1. Co<sub>7</sub>Si (Fm-3m, #225): DFT-PBEsol formation energy -0.1 eV per atom
2. Ca<sub>2</sub>GeO<sub>4</sub> (Ama2, #40): DD-RSH-CAM calculated band gap 6.9 eV
3. RbLi2BrCl2 (Immm), +1.6% uniaxial strain along [010], other dimensions held: DFT-PBEsol energy relative to the unstrained cell 0.694 meV/atom, uniaxial stress, positive in tension 0.567 GPa
4. Cu<sub>2</sub>MoCl<sub>6</sub> (R-3, #148), +1.5% biaxial strain in the (0001) plane: TM magnetic moment 0.2 μB per atom
5. Hf<sub>4</sub>IrNi<sub>3</sub> (R-3m, #166): DFT-HSE06 calculated band gap 0.0 eV
6. Mg<sub>5</sub>Ag<sub>6</sub>Ga (Immm, #71): DFT-PBEsol formation energy -0.2 eV per atom
7. Ag5Al4 (P-1): DFT-r2SCAN lattice constant a 5.014 Å, lattice constant b 5.016 Å, lattice constant c 6.954 Å, density 7.280 g/cm³, mean distance to the nearest neighbour 2.736 Å, shortest distance from Ag to another atom 2.726 Å
8. MnFe<sub>3</sub>Pd<sub>3</sub>Ni (Pmm2, #25), +2.4% biaxial strain in the (001) plane: DFT-PBEsol calculated band gap 0.0 eV
9. InAl<sub>2</sub>BN<sub>4</sub> (Cm, #8): LAK hole mass (harmonic mean over directions) 0.876 m_e
10. YPt<sub>3</sub>Ge (P4mm, #99): DFT-PBEsol lowest optical phonon at the zone centre (negative if imaginary) 84.41 cm⁻¹
11. Si<sub>3</sub>GeS<sub>8</sub> (I-42m, #121): TASK calculated band gap 2.1 eV
12. MnNi4 (I4/m): MACE-MPA-0 (machine-learned potential) shear modulus (Hill average) 82.37 GPa, Young's modulus (Hill average) 212.9 GPa, elastic constant C11 257.5 GPa, elastic constant C12 107.2 GPa, elastic constant C13 143.1 GPa, elastic constant C33 239.7 GPa; vs experimental value: MnNi4 (alloy, Fm-3m): Young's modulus = 191 GPa (nanoindentation)
13. Ti<sub>4</sub>Mo<sub>3</sub> (Cm, #8), -2% biaxial strain in the (010) plane: DFT-HSE06 density of states within about 0.2 eV of the Fermi level 0.754 states/eV per atom, energy relative to the unstrained cell 12.75 meV/atom, mean in-plane stress, positive in tension -6.427 GPa
14. KCN (Pmmn, #59): DFT-PBEsol shear modulus (Hill average) 5.95 GPa, Young's modulus (Hill average) 15.99 GPa, Poisson's ratio (Hill average) 0.343, longitudinal speed of sound in a polycrystal 3.920 km/s, transverse speed of sound in a polycrystal 1.914 km/s
15. Na2HgMnCl6 (R3): DFT-PBEsol density 3.636 g/cm³, mean distance to the nearest neighbour 2.556 Å, lattice constant a 6.780 Å, mean distance from the Hg site to its 6 nearest neighbours 2.689 Å
16. Mn3SiTe4 (I-42m): DFT-PBEsol (remark: not the ground state) calculated band gap 0.0 eV
17. PtAg<sub>3</sub> (Pm-3m, #221): AM05 calculated band gap 0.0 eV
18. Cr<sub>2</sub>Rh<sub>3</sub> (I4/mmm, #139): TPSS density of states within about 0.2 eV of the Fermi level 0.980 states/eV per atom
19. Ru<sub>4</sub>IrNi (P3m1, #156): DFT-HSE06 formation energy 0.1 eV per atom
20. ZrTa<sub>3</sub>Si<sub>2</sub>C<sub>6</sub> (P3m1, #156): BLYP density of states within about 0.4 eV of the Fermi level 0.275 states/eV per atom
21. A15 Ti<sub>3</sub>Ir, +2% uniaxial strain along [001]: DFT-HSE06 volume 15 Å³ per atom; vs experimental value: unstrained Ti3Ir (Pm-3n): volume = 15.71 Å³/atom (diffraction)
22. UPtCu4 (F-43m): DFT-r2SCAN formation energy -0.2 eV per atom
23. UMn<sub>2</sub>Ge<sub>2</sub> (I4/mmm, #139): PBEsol+SOC calculated band gap 0.0 eV; vs experimental value: band gap = 0 eV (a metal, no gap)
24. RuNi<sub>3</sub>Al<sub>4</sub> (P4/mmm, #123): DFT-PBEsol volume 12 Å³ per atom
25. monoclinic NaNiO<sub>2</sub>, -0.75% biaxial strain in the (001) plane: DFT-r2SCAN magnetic moment 0.2 μB per atom
26. GdVO<sub>4</sub> (I4<sub>1</sub>/amd, #141): DFT-r2SCAN electron effective mass 1.09 electron masses
27. Al<sub>4</sub>NP<sub>2</sub>Sb (Pm, #6): optPBE-vdW density of states within about 0.2 eV of the Fermi level 0.143 states/eV per atom
28. SnPt<sub>2</sub>S<sub>4</sub>Se<sub>2</sub> (P3m1, #156), +1.5% biaxial strain in the (0001) plane: PET-MAD-S 1.6+D3(BJ) (machine-learned potential) energy relative to the unstrained cell 5.075 meV/atom, mean in-plane stress, positive in tension 2.638 GPa
29. CoZrNi2Si4 (Pmm2): OFR2 density of states within about 0.2 eV of the Fermi level 0.500 states/eV per atom
30. HfZrO<sub>4</sub> (I4<sub>1</sub>/a, #88): DFT-PBEsol (remark: without LO-TO splitting) highest zone-center phonon 700 cm⁻¹
31. C<sub>18</sub>H<sub>4</sub>Cl<sub>4</sub>As<sub>4</sub>S<sub>4</sub> (P-1, #2), +3% uniaxial strain along [001]: r2SCAN+D3(BJ) volume 16 Å³ per atom
32. Cs<sub>2</sub>UO<sub>2</sub>Cl<sub>4</sub> (C2/m, #12), +2.25% biaxial strain in the (001) plane, other dimensions held: DFT-PBEsol (remark: doubtful) hole mass (harmonic mean over directions) 7.596 m_e